DFT results

Within TM, the O_{N} defect (site 2 of 3) in triclinic Al2As5Ga6N3 (P1) (1 in 6) (remark: doubtful) is found to have a net μ_spin per cell of 0.190 μB and a highest spin magnetic moment among all atomic sites of 0.007 μB. tetragonal CaZr4Zn5 intermetallic (P4/mmm) was studied in AM05, where its density of states within about 0.2 eV of the Fermi energy equals 0.482 states/eV per atom. The (10-11) surface of rhombohedral Pd2Ni2Zn3 intermetallic (R-3m) (10.5 Å film) was studied in PBEsol, where its E_vac − E_F equals 4.29 eV. cubic PRhS (P213) was studied in SCAN+rVV10, where its strong-absorption edge at α = 10 × 10⁴ cm⁻¹ equals 2.223 eV, its reflectance (589 nm) equals 45.65 %, its index of refraction at 589 nm equals 5.163, its optical constant k at λ = 589 nm equals 0.121, its index of refraction at 193 nm equals 2.103 and its optical constant k at λ = 193 nm equals 2.274. Within r2SCAN, the (010) surface of monoclinic YNiZn3 intermetallic (P21/m) (4.0 Å film) is found to have a calculated bandgap of 0.00 eV. Within HSE06, InGa2B2Sb5 (R3m) (remark: doubtful) is found to have a calculated minimum vertical band gap of 0.281 eV. Within SevenNet-l3i5 (machine-learned potential), rhombohedral V3Cr4 intermetallic (R3m) is found to have an average volume per atom of 12.2 A^3/atom. Within r2SCAN, tetragonal Co2Ni3Cu intermetallic (P4/mmm) is found to have a density of states within about 0.4 eV of the Fermi energy of 0.818 states/eV per atom, a spin polarization P close to the Fermi level of -65.69 % and a highest spin magnetic moment among all atomic sites of 1.923 μB. rhombohedral iridium nickel silicide (IrNiSi4) (R-3m) was studied in r2SCAN, where its cell length a equals 3.911 Å and its cell length c equals 19.24 Å. As measured, undoped CdSnO3 (Pnma) has a band gap of 3.0 eV (powder). Within HSEsol, the F_{i}^{0} defect in rhombohedral cadmium metastannate (R3c) (40-atom cell) is found to have a calculated width of the largest electronic gap close to E_F of 1.714 eV, a calculated HOMO-LUMO gap of 1.714 eV, a net μ_spin per cell of 1 μB and a highest spin magnetic moment among all atomic sites of 0.732 μB. tetragonal zirconium gold germanide (ZrAuGe2) (P4/mmm) was studied in HSE06, where its density of states within about 0.4 eV of the Fermi energy equals 0.340 states/eV per atom. orthorhombic vanadium iron carbide (VFe2C) (Pna21) was studied in SevenNet-0 (machine-learned potential), where its average volume per atom equals 10.0 A^3/atom.